Simulation summary

According to DFT-LDA, MgCuO2 in P-6m2 (P3m1 order with 50% unlike pairs) has a volume of 11 Å³ per atom.

According to PET-MAD-S 1.6 (machine-learned potential), Cs2LiInI6 in #123 has a formation energy of -1.4 eV per atom.

According to GGA-PBE, La2ScAlO6 in #148 (ε_biax = +0.8% in the (0001) plane) has an energy relative to the unstrained cell of 1.656 meV/atom and a mean in-plane stress, positive in tension of 2.793 GPa.

At the MACE-MPA-0 (machine-learned potential) level, HfSi2 in P6/mmm shows a volume of 17 Å³ per atom. Experiment gives HfSi2 (Cmcm) a volume of 16.23 Å³/atom (diffraction).

According to GGA-PBEsol, MgZnO2 in #156 has a volume of 12 Å³ per atom.

According to r²SCAN+D3(BJ), beta-germanium(IV) bromide has a mean electron effective mass of 1.01 electron masses.

At the GGA-PBEsol level, GeSiO4 in #3 shows a mean electron effective mass of 0.51 electron masses.

At the GGA-PBE level, Mg3Zn3Ga4N8 in #5 shows a mean electron effective mass of 0.13 electron masses.

According to GGA-PBEsol, WZ aluminium arsenide (remark: without LO-TO splitting) has a highest zone-center phonon frequency of 357 cm⁻¹. Experiment gives AlAs (zinc blende, F-43m) a highest zone-centre phonon of 363 cm⁻¹ (Raman).

At the GW (G₀W₀@PBE) level, h-BN-type magnesia (ε_biax = -2.4% in the (11-20) plane) shows a calculated band gap of 5.6 eV. In the lab, unstrained MgO (Fm-3m) shows a band gap of 7.8 eV.

At the GGA-PBEsol level, Ba3LaSi8 in #65 shows a density of states within about 0.4 eV of the Fermi level of 0.528 states/eV per atom.

According to DFT-LDA, PbCdSSe in #25 (remark: without LO-TO splitting) has a highest zone-center phonon frequency of 244 cm⁻¹.

According to PET-OMAD-S (machine-learned potential), Hg4SeTe3 in #166 has a volume of 26 Å³ per atom.

According to PET-MAD-S 1.6+D3(BJ) (machine-learned potential), RuAsP in #31 (-2.25% [001] uniaxial strain) has a volume of 15 Å³ per atom.

According to PBE+D3(BJ), MgHgI4 in P-4m2 has a lattice constant a of 4.355 Å, a lattice constant c of 12.61 Å, a density of 5.087 g/cm³, a mean distance to the nearest neighbour of 2.789 Å, a shortest distance from I to its first shell of neighbours of 2.745 Å and a longest distance from I to its first shell of neighbours of 2.833 Å.

At the PET-OMat-S (machine-learned potential) level, ZrTi2PtSi4 in #6 shows a volume of 16 Å³ per atom.

According to SevenNet-l3i5 (machine-learned potential), SiGe5N8 in #6 (ε_biax = +0.5% in the (001) plane) has an energy relative to the unstrained cell of 0.577 meV/atom and a mean in-plane stress, positive in tension of 1.536 GPa.

According to r²SCAN, B2 cobalt monoaluminide in #221 has a volume of 11 Å³ per atom.

According to GGA-PBE, PbCd3Se2Te2 in #6 (ε_biax = -0.8% in the (010) plane) has a longest distance from Te to its first shell of neighbours of 3.129 Å and a strain normal to the (010) plane of 0.799 %.

According to GGA-PBEsol, zinc silicon nitride in #166 (ε_biax = -3% in the (0001) plane) has a calculated band gap of 2.8 eV.

According to r²SCAN, SbTiNbO6 in P-1 has a lattice constant a of 4.848 Å, a lattice constant b of 5.511 Å, a lattice constant c of 8.640 Å, a density of 5.376 g/cm³, a mean distance to the nearest neighbour of 1.903 Å and a shortest distance from Ti to its first shell of neighbours of 1.792 Å.

At the GGA-PBE level, ZrSi5N8 in #6 shows a hole mass (harmonic mean over directions) of 1.168 m_e.

At the GGA-PBEsol level, Cd3PSb in #156 (at a pressure of 2 GPa) shows a density of states within about 0.2 eV of the Fermi level of 0.272 states/eV per atom.

According to GGA-PBE, HfMo2Si2 in #139 has a density of 8.623 g/cm³, a mean distance to the nearest neighbour of 2.508 Å, a lattice constant a of 3.858 Å, a lattice constant c of 11.04 Å and a mean distance from the Mo site to its 4 nearest neighbours of 2.522 Å.